Calculated properties

ordered W<sub>0.5</sub>Mo<sub>0.5</sub>Te<sub>2</sub> (space group P-6m2, hexagonal) was studied in rev-vdW-DF2, where its heat of formation equals -0.15 eV per atom.

CaZnF<sub>4</sub> (space group Cmmm, orthorhombic) was studied in PBEsol, where its heat of formation equals -3.06 eV per atom.

ordered MoSSe<sub>0.5</sub>Te<sub>0.5</sub> (space group P3m1, trigonal) was studied in LDA (remark: doubtful: it includes the strain energy of another functional's geometry), where its heat of formation equals -0.75 eV per atom.

Ga5P2As3 (space group Cm) was studied in PBEsol, where its heat of formation equals -0.35 eV per atom.

Ni<sub>3</sub>Cu<sub>3</sub>Sn<sub>2</sub> (space group Pm, monoclinic) was studied in RPBE (remark: doubtful: it includes the strain energy of another functional's geometry), where its heat of formation equals 0.01 eV per atom.

Within PBE+D3, ordered InGa<sub>0.5</sub>Al<sub>0.5</sub>O<sub>3</sub> (space group P-6m2, hexagonal) (remark: doubtful: it includes the strain energy of another functional's geometry) is found to have a heat of formation of -2.01 eV per atom.

ordered Mg<sub>0.625</sub>Zn<sub>0.375</sub>S (space group R3m, rhombohedral) was studied in PBEsol, where its heat of formation equals -1.14 eV per atom.

TaNb<sub>6</sub>P<sub>7</sub> (space group P-6m2, hexagonal) was studied in PBE, where its heat of formation equals -1.01 eV per atom.

Within PBEsol, MgTiO<sub>3</sub> (space group Imma, orthorhombic) is found to have a heat of formation of -2.91 eV per atom. As measured, MgTiO3 (R-3) has a formation enthalpy of -1571.1 kJ/mol (298 K).

MoReS<sub>2</sub>Se<sub>2</sub> (space group Pm, monoclinic) was studied in PBE (remark: doubtful: it includes the strain energy of another functional's geometry), where its heat of formation equals -0.50 eV per atom.

CoNiGeSi (space group Pm, monoclinic) was studied in PBEsol (remark: doubtful: it includes the strain energy of another functional's geometry), where its heat of formation equals -0.46 eV per atom.

ZnSiPBi (space group R3m, rhombohedral) was studied in PBEsol+D3(BJ) (remark: doubtful: it includes the strain energy of another functional's geometry), where its heat of formation equals 0.32 eV per atom.

Within PBE, Ag<sub>2</sub>NiSn (space group Pmm2, orthorhombic) is found to have a heat of formation of 0.10 eV per atom.

Within PBEsol, PbHgSSe (space group R3m, rhombohedral) is found to have a heat of formation of -0.20 eV per atom.

ordered Ba<sub>0.5</sub>Sr<sub>0.5</sub>ZrO<sub>3</sub> (space group P4/mmm, tetragonal) was studied in PBEsol (remark: doubtful), where its heat of formation equals -3.38 eV per atom.

Within LDA, ordered W<sub>0.5</sub>Mo<sub>0.5</sub>Se<sub>0.25</sub>Te<sub>1.75</sub> (space group Pm, monoclinic) (remark: doubtful: it includes the strain energy of another functional's geometry) is found to have a heat of formation of -0.25 eV per atom.

Within r²SCAN, LaCrGe3 (space group P63/mmc) (spins ferromagnetic) (remark: doubtful: it includes the strain energy of another functional's geometry) is found to have a heat of formation of -0.48 eV per atom.

Within r²SCAN, NaSb (space group P2<sub>1</sub>/c, monoclinic) is found to have a heat of formation of -0.45 eV per atom. Measurements on it find a formation enthalpy of -66.2 kJ/mol.

Within PBE, Cr<sub>6</sub>PSb<sub>5</sub> (space group R32, rhombohedral) (remark: doubtful: it includes the strain energy of another functional's geometry) is found to have a heat of formation of 0.06 eV per atom.

Tm<sub>2</sub>Co<sub>5</sub>Sn<sub>9</sub> (space group I4/mmm, tetragonal) was studied in PBE, where its heat of formation equals -0.04 eV per atom.

Within PBEsol, MgSiO<sub>3</sub> (space group C2/m, monoclinic) is found to have a heat of formation of -2.73 eV per atom. When MgSiO3 (Pbca) is measured, the formation enthalpy is -1546 kJ/mol (298.15 K, critical evaluation of calorimetric and phase-equilibrium data).

Within PET-OMAD-S (machine-learned potential), MgPbAs<sub>2</sub> (space group P3m1, trigonal) is found to have a heat of formation of -0.06 eV per atom.

Within PBE, ZrVC<sub>2</sub> (space group R-3m, rhombohedral) is found to have a heat of formation of -0.61 eV per atom.

Within MS2, TaNbS<sub>5</sub> (space group Pmn2<sub>1</sub>, orthorhombic) (remark: doubtful: it includes the strain energy of another functional's geometry) is found to have a heat of formation of -0.66 eV per atom.

WCr<sub>3</sub>O<sub>12</sub> (space group Pm, monoclinic) was studied in rVV10, where its heat of formation equals -1.83 eV per atom.

Sr<sub>2</sub>TiFeO<sub>6</sub> (space group P4/mmm, tetragonal) was studied in PBE (remark: doubtful: it includes the strain energy of another functional's geometry), where its heat of formation equals -2.55 eV per atom.

Within PBE, Si<sub>5</sub>NbC<sub>3</sub>N<sub>3</sub> (space group P3m1, trigonal) is found to have a heat of formation of 0.00 eV per atom.

TiSiO<sub>4</sub> (space group P-3m1, trigonal) was studied in r²SCAN, where its heat of formation equals -3.06 eV per atom.

Within LDA, SrHF (space group F-43m, cubic) is found to have a heat of formation of -2.44 eV per atom.

HfSiO<sub>4</sub> (space group C2, monoclinic) was studied in PBEsol, where its heat of formation equals -2.99 eV per atom. Measurements on HfSiO4 (hafnon (zircon structure), I41/amd) find a formation enthalpy of -2050.6 kJ/mol (298 K, drop solution calorimetry).

Within r²SCAN, CoNi2Cu2 (space group R-3m) (remark: doubtful: it includes the strain energy of another functional's geometry) is found to have a heat of formation of 0.02 eV per atom.

Within LDA, Nb<sub>2</sub>VCN<sub>2</sub> (space group I4mm, tetragonal) (remark: doubtful: it includes the strain energy of another functional's geometry) is found to have a heat of formation of -1.07 eV per atom.